Computed values

| Crystal | Symmetry | Case | Method | Remark | Result | experiment |
|---|---|---|---|---|---|---|
| SrRu<sub>2</sub>O<sub>6</sub> | P-31m | - | r²SCAN | - | cell parameter a 5.258 Å; lattice constant c 5.107 Å; theoretical density 5.239 g/cm^3; average nearest-neighbor distance ⟨d<sub>NN</sub>⟩ 1.996 Å; smallest first-neighbour distance of oxygen 1.929 Å; longest center-to-vertex distance in the O coordination polyhedron 1.929 Å | a = 5.207, c = 5.222 Å (7.5 K, neutron powder diffraction) |
| CsCo<sub>2</sub>P<sub>2</sub> | I4/mmm | - | GGA-PBEsol | - | lowest ω<sub>opt</sub>(Γ) (< 0 if imaginary) 75.59 1/cm | - |
| LiCd<sub>2</sub>GaS<sub>4</sub> | I-42m | - | r²SCAN | - | calculated E<sub>g</sub> (direct) 2.504 eV | - |
| Ti2TaAl3 | P2/m | - | GGA-PBEsol | - | density of states within about 0.2 eV of the Fermi energy 0.674 states/eV per atom; G<sub>Hill</sub> 75.18 GPa; modulus of elasticity (Hill average) 190.3 GPa; direction-averaged Drude plasma frequency 4.511 eV; direction-averaged ρλ 11.27 10⁻¹⁶ Ω m²; Poisson's ratio ν<sub>H</sub> in the Hill approximation 0.266 | - |
| LaCo<sub>2</sub>PtAl<sub>2</sub> | Cccm | - | GGA-PBEsol | - | formation energy per atom -0.60 eV/atom | - |
| moncheite (platinum ditelluride) | - | -1.6% (0001) biaxial strain | rev-vdW-DF2 | - | lowest ω<sub>opt</sub>(Γ) (< 0 if imaginary) 110.6 1/cm | - |
| C<sub>2</sub>GeSi<sub>7</sub> | R3m | - | AM05 | - | calculated electronic band gap 0.00 eV | - |
| In<sub>2</sub>Ga<sub>2</sub>As<sub>3</sub>Sb | P3m1 | uniaxially strained by +0.8% along [1-100] | GGA-PBEsol | - | lowest ω<sub>opt</sub>(Γ) (< 0 if imaginary) 27.63 1/cm | - |
| TaS<sub>2</sub>F | Imma | - | mBEEF | - | calculated electronic band gap 0.00 eV | - |
| Ag<sub>5</sub>BrI<sub>4</sub> | I4/mmm | - | GFN1-xTB (tight binding) | - | volume per atom 28.2 A^3/atom | - |
| BeZn<sub>4</sub>S<sub>3</sub>Te<sub>2</sub> | R3m | -2% (10-10) biaxial strain | GGA-PBEsol | - | E<sub>strain</sub> 6.551 meV/atom; mean in-plane stress σ<sub>∥</sub> (positive = tensile) -2.453 GPa | - |
| K<sub>2</sub>PbSTe | P2<sub>1</sub>/m | sheared by +2.4% between the [100] and [010] axes | r²SCAN | - | average nearest-neighbor distance ⟨d<sub>NN</sub>⟩ 2.894 Å; smallest first-neighbour distance of lead 2.564 Å; longest center-to-vertex distance in the Pb coordination polyhedron 2.564 Å | - |
| BaMg2SeS2 | Immm | - | rMS-RPBEl | - | E<sub>mix</sub> (ref. BaMg<sub>2</sub>S<sub>3</sub> and BaMg<sub>2</sub>Se<sub>3</sub>, both Immm) -7.920 meV/atom | - |
| Rb<sub>2</sub>PbCd<sub>2</sub>Se<sub>4</sub> | C2/m | uniaxially strained by +3% along [010] | DD-RSH-CAM | - | calculated electronic band gap 2.40 eV | - |
| Ag2HgGeS3Te | Cm | -1.5% biaxial strain in the (001) plane | r²SCAN0 | - | calculated electronic band gap 1.79 eV | - |
| ScGaAl<sub>2</sub>N<sub>4</sub> | Pmm2 | -1% (001) biaxial strain | r²SCAN | - | E<sub>strain</sub> 1.645 meV/atom; mean in-plane stress σ<sub>∥</sub> (positive = tensile) -2.308 GPa | - |
| Pt2Cu3Ag3 | Fmmm | - | r²SCAN | doubtful: the cell and its end members may not have kept one structure | E<sub>mix</sub> (ref. PtCu<sub>3</sub> and PtAg<sub>3</sub>, both Pm-3m) 84.21 meV/atom | - |
| Ba2MgF6 | P-3m1 | - | GGA-PBEsol | - | Debye temperature derived from elastic moduli 359.6 K | - |
| YScGa | P4/nmm | - | MACE-MPA-0 (machine-learned potential) | - | bulk modulus B<sub>0</sub> 57 GPa | - |
| Cu<sub>2</sub>GaAlSe<sub>4</sub> | I-4 | sheared by +3.6% between the [110] and [001] axes | GGA-PBEsol | - | E<sub>strain</sub> 3.576 meV/atom; shear stress component 1.488 GPa | - |
| B<sub>3</sub>PAsSb | P3m1 | - | PET-MAD-S 1.6 (machine-learned potential) | - | G<sub>Hill</sub> 110.1 GPa; modulus of elasticity (Hill average) 259.6 GPa; elastic stiffness constant C<sub>11</sub> 290.4 GPa; elastic stiffness constant C<sub>12</sub> 62.98 GPa; elastic stiffness constant C<sub>13</sub> 44.23 GPa; elastic stiffness constant C<sub>33</sub> 329.3 GPa | - |
| Pb<sub>5</sub>SSe<sub>3</sub>Te | R3m | - | DFT-LDA | - | formation energy per atom -0.50 eV/atom | - |
| HgZnSn<sub>2</sub>Sb<sub>4</sub> | I-4 | sheared by +1.5% between the [110] and [001] axes | r²SCAN | - | E<sub>strain</sub> 0.657 meV/atom; shear stress component 0.435 GPa | - |
| InGa<sub>3</sub>PSbAs<sub>2</sub> | Pmm2 | - | HSE | - | theoretical density 5.201 g/cm^3; average nearest-neighbor distance ⟨d<sub>NN</sub>⟩ 2.457 Å; cell parameter a 4.137 Å; lattice parameter b 8.258 Å; lattice constant c 5.856 Å; mean bond length at the As site for 4-fold coordination 2.520 Å | - |
| InGa<sub>4</sub>N<sub>3</sub>As<sub>2</sub> | R3m | - | HSE | - | formation energy per atom -0.09 eV/atom | - |
| In<sub>2</sub>Sn | P6<sub>3</sub>/mmc | - | GGA-PBEsol | - | formation energy per atom 0.01 eV/atom | - |
| SrAgAsO<sub>4</sub> | Cmcm | - | GGA-PBEsol | - | transverse sound velocity v<sub>t</sub> of the polycrystalline aggregate 2.153 km s⁻¹; Debye temperature derived from elastic moduli 293.3 K | - |
| MnFe<sub>2</sub>In<sub>3</sub> | P4/mmm | - | GGA-PBEsol | - | density of states within about 0.4 eV of the Fermi energy 1.053 states/eV per atom; spin polarisation in the vicinity of the Fermi level -58.31 %; ω<sub>max</sub>(Γ) of the simulation cell 224.4 1/cm; maximum local spin moment 3.116 Bohr magnetons | - |
| KAlSiO<sub>4</sub> | I-4 | +2.4% (110) biaxial strain | GGA-PBEsol | - | calculated E<sub>g</sub> (direct) 4.538 eV | - |
| MgZr3 | Pmm2 | - | GGA-PBEsol | - | volume per atom 22.0 A^3/atom | - |
| CdAlB4 | P6/mmm | - | DFT-LDA | doubtful: it includes the strain energy of another functional's geometry | formation energy per atom 0.20 eV/atom | - |
| LaIBr2 | Cmc21 | +2% uniaxial strain along [100] | optB88-vdW | without LO-TO splitting | ω<sub>max</sub>(Γ) 157 1/cm | - |